* tetragonal C2 Si1 Ta1 [P-4m2, no. 115]: AM05 density of states within about 0.2 eV of the Fermi level 0.513 states/eV per atom, mean Fermi velocity 4.051 10⁵ m/s
* magnesium oxide (MgO), -1.6% uniaxial strain along [001]: DFT-PBEsol computed band gap 4.71 eV [experiment: unstrained MgO (rock salt, Fm-3m): band gap 7.7 eV]
* zinc-blende CdSe [F-43m], +2.4% biaxial strain in the (001) plane: DFT-PBEsol computed smallest direct gap 0.335 eV [experiment: unstrained CdSe (sphalerite, F-43m): band gap 1.7 eV (300 K, direct)]
* hexagonal Cu3 Pt1 [P-6m2, no. 187]: DFT-PBEsol formation energy -0.04 eV/atom [experiment: Cu3 Pt1 (Pm-3m): formation enthalpy -43.19 kJ/mol (powder, direct synthesis calorimetry)]
* AuCu3-type YIn3: DFT-PBEsol (remark: doubtful) density of states within about 0.2 eV of the Fermi level 0.470 states/eV per atom
* beta-zirconium: DFT-PBEsol volume 21.8 Å³/atom [experiment: volume 23.72 Å³/atom (diffraction)]
* cubic zinc sulphide, -1.6% uniaxial strain along [111]: DFT-PBEsol lowest optical phonon at the zone centre (negative if imaginary) 284.6 cm⁻¹, mean lattice thermal conductivity at 300 K 44.35 W/(m K), lattice thermal conductivity across the c axis at 300 K 45.17 W/(m K), lattice thermal conductivity along the c axis at 300 K 42.70 W/(m K), mean lattice thermal conductivity at 300 K with a single isotope of each element 51.92 W/(m K) [experiment: unstrained ZnS (F-43m): thermal conductivity 27 W/(m K) (300 K); unstrained ZnS (cubic, F-43m): thermal conductivity 0.27 W/(cm K), or 27 W/(m K) (300 K); unstrained ZnS (zincblende, F-43m): thermal conductivity 0.26 W/(cm K) (300 K)]
* InGaN2 [R3m], -0.5% uniaxial strain along [0001]: PBE+D3 computed band gap 0.16 eV [experiment: In0.5Ga0.5N (alloy, wurtzite, P63mc): band gap 1.75 eV (film, 295 K, optical absorption)]
* tetragonal K1 P2 Rh2 [I4/mmm, no. 139]: PET-OMAD-S (machine-learned potential) shear modulus (Hill average) 36.87 GPa, Young's modulus (Hill average) 90.36 GPa, elastic constant C11 147.5 GPa, elastic constant C12 70.46 GPa, elastic constant C13 23.76 GPa, elastic constant C33 51.99 GPa
* cubic Ag1 Bi1 Mg1 [F-43m, no. 216]: DFT-PBEsol elastic constant C44 24.68 GPa, Poisson's ratio (Hill average) 0.362, longitudinal speed of sound in a polycrystal 3.282 km/s, transverse speed of sound in a polycrystal 1.525 km/s, elastic Debye temperature 176.5 K
* rock-salt SrSe [Fm-3m]: GW (G₀W₀@PBE) computed band gap 3.47 eV [experiment: band gap 3.81 eV (NaCl structure, 2 K, indirect, X-Gamma)]
* cubic copper(I) oxide (Cu2O) [Pn-3m, no. 224], -0.5% biaxial strain in the (001) plane: PET-OMAD-S (machine-learned potential) volume 12.6 Å³/atom [experiment: unstrained Cu2O (Pn-3m): volume 12.97 Å³/atom (diffraction)]
* antifluorite Li2S [Fm-3m], at 10 GPa: DFT-PBE Poisson's ratio (Hill average) 0.273, longitudinal speed of sound in a polycrystal 8.226 km/s, transverse speed of sound in a polycrystal 4.601 km/s, elastic Debye temperature 647.6 K
* hexagonal Sr1 Zn5 [P6/mmm, no. 191]: DFT (LDA) volume 16.9 Å³/atom [experiment: Sr1 Zn5 (Pnma): volume 19.59 Å³/atom (diffraction)]
* hexagonal lithium phosphide [P6_3/mmc, no. 194], +1% biaxial strain in the (11-20) plane: PET-MAD-S 1.6+D3(BJ) (machine-learned potential) energy relative to the unstrained cell 0.986 meV/atom, mean in-plane stress, positive in tension 1.097 GPa
* rhombohedral B2 P1 Sb1 [R3m, no. 160], -3% uniaxial strain along [0001]: DFT-PBEsol hole mass (harmonic mean over directions) 0.252 m_e, shear modulus (Hill average) 111.8 GPa, Young's modulus (Hill average) 265.2 GPa, elastic constant C11 284.8 GPa, elastic constant C12 60.42 GPa
* cubic Hf1 Pt2 Sn1 [Fm-3m, no. 225]: MACE-MPA-0 (machine-learned potential) elastic constant C11 169.5 GPa, elastic constant C12 160.6 GPa, elastic constant C44 -4.68 GPa
* CoTi3 [P4/mmm]: vdW-DF-C09 density of states within about 0.2 eV of the Fermi level 1.237 states/eV per atom, mean Fermi velocity 2.236 10⁵ m/s
* tetragonal In1 K1 Se2 [I4/mcm, no. 140], on the lattice of TlInSe2: DFT (LDA) lowest optical phonon at the zone centre (negative if imaginary) 62.21 cm⁻¹
* cubic Ga3 Ta1 [Pm-3m, no. 221]: rSCAN computed band gap 0.00 eV
* tetragonal Mg1 O3 Zn2 [I-4m2, no. 119], +4.5% uniaxial strain along [001]: RPBE+D3 electron effective mass 0.23 m_e
* tetragonal Al1 Cu2 Ti1 [P4mm, no. 99]: DFT-PBEsol computed band gap 0.00 eV
* hexagonal lithium arsenide (Li3As) [P6_3/mmc, no. 194], +1% uniaxial strain along [0001]: B3LYP computed smallest direct gap 3.083 eV
* hexagonal Mg1 O2 Zn1 [P-6m2, no. 187], -3% biaxial strain in the (0001) plane, other dimensions held: DFT-PBEsol hole mass (harmonic mean over directions) 0.984 m_e, energy relative to the unstrained cell 25.45 meV/atom, mean in-plane stress, positive in tension -12.25 GPa